Compound, Space group, System, Functional, Remark, Result, observed
Li4Bi2O (lithium bismuth oxide), Cmmm, "wavelength: 633, thickness: 10", "r2SCAN, from the optical spectrum", -, free-carrier plasma energy 6.88 eV, -
NbVO5 (niobium vanadium oxide), P4/n, -, r2SCAN+U, -, low-frequency dielectric constant 23, -
Zr3Al3C (zirconium aluminum carbide), Fd-3m, -, r²SCAN, -, magnetization M 0.0 μB per atom, -
Cs2Si2Te2Se3, P213, temperature: 300, Boltzmann equation in r2SCAN+rVV10, -, "BTE-calculated mean phonon thermal conductivity κ_ph at 300 K using the r²SCAN functional 0.19 W m-1 K-1; lowest directional κ_L at 300 K (r2SCAN, phonon BTE) 0.19 W m-1 K-1; κ_L,max/κ_L,min at 300 K (r2SCAN, BTE) 1.00; r2SCAN+vdW average phonon linewidth-to-frequency ratio at 300 K 5.6 %", -
TiSn3O8 (titanium tin oxide), Immm, -, r²SCAN, -, shear elastic modulus 101 GPa; E-modulus 263 GPa, -
AuIr9Zr10Ge2Sb8(100) slab, Cm, -, r2SCAN+rVV10, may be polar, surface formation energy 2.0 J/m^2, -
SO2, Aea2, -, r2SCAN+rVV10, -, incompressibility 12 GPa, -
NaLuF4 (sodium lutetium fluoride), P4/nbm, -, HSE06, -, theoretical E_gap 9.1 eV, -
InCd2AsS2, Cmc21, -, r2SCAN+rVV10, -, E_f -0.6 eV/atom, -
GaAgSi2As2P2(100) slab, C2, -, r²SCAN, -, surface formation energy 0.7 J/m^2, -
AuBe2Ag3Si2Se8, P-4, -, r²SCAN, -, magnetization M 0.0 μB per atom, -
MoO3 (molybdenum oxide), R3c, -, r2SCAN+rVV10, -, volume 13 Å3/atom, MoO3 (Pnma): volume 12.69 Å³/atom (diffraction)
CuVO3 (copper vanadium oxide), R3c, -, r2SCAN+U, -, density 5.37 g/cm3, -
BeMg2SiB2C2, P3m1, -, r²SCAN, -, E_f -0.1 eV/atom, -
Cu2TiSe3, Pmmn, -, r²SCAN, -, density 5.04 g/cm3; signed distance to the hull of all other phases (positive above) 8 meV atom⁻¹; cohesive energy 4.10 eV/atom, -
CaTi2O5 (calcium titanium oxide), Cmcm, -, HSEsol, -, magnetization M 0.0 μB per atom, -
Cu5Sn intermetallic, F-43m, -, "r2SCAN, Reuss's bound at 300 K", -, Reuss bulk modulus K_R at 300 K (r2SCAN) 118.5 GPa, -
MgSr2TeO6(11-1) slab, C2/m, -, r²SCAN, -, surface formation energy 1.4 J/m^2, -
Bi4Ta6Nb13O13 (bismuth tantalum niobium oxide), P4mm, gap: HSE06, "r2SCAN, with independent particles", -, thickness giving an optical density (OD) of 3 at a wavelength of 193 nm 50 nm; real part of the film's complex refractive index at 193 nm 1.67; Im(ñ) of the film at 193 nm 2.16, -
YZr5O12 (yttrium zirconium oxide), P1, -, "an independent-particle absorption spectrum (r2SCAN, shifted to HSE06's gap)", -, theoretical absorption onset offset E_onset − E_g 0.09 eV; optical anisotropy Δn (589 nm) 0.397; optical constant n at 589 nm 2.35, -
coesite (SiO2), -, (001) slab, r²SCAN, may be polar, surface formation energy 2.2 J/m^2, SiO2 (phase not stated): mean surface energy 0.287 J/m² (surface free energy in vacuo)
Ga6W8Mo3Te5Se6S17, P3, temperature: 300, Boltzmann equation in r2SCAN+rVV10, -, "direction-averaged lattice thermal conductivity κ_L at 300 K from dispersion-corrected r2SCAN 29.1 W m-1 K-1; mean relative phonon linewidth at 300 K (BTE, r2SCAN) 0.36 %; coherence fraction κ_C/(κ_P + κ_C) at 300 K from r2SCAN BTE calculations 3.06 %", -
CaMgScN2, P3m1, spin-orbit: if heavy, r²SCAN, -, "lowest principal resistivity ρ_min at 300 K (phonon scattering only) 15.22 μΩ cm; electrical resistivity anisotropy ratio (max/min) 21.56; ρ_ph(77 K) from Ziman's formula (r2SCAN, with any SOC correction) 1.57 μΩ cm; temperature coefficient of the phonon-limited resistivity at 300 K (r2SCAN, with any spin-orbit correction) 0.427 % per K; electron Drude lifetime τ_D at T = 300 K from r2SCAN, with spin–orbit correction if any 31.9 fs; ħω_p (r2SCAN, incl. any SOC correction) 2.62 eV", -
RhSbTe(100) slab, P213, -, r²SCAN, -, ionization energy 4.9 eV, -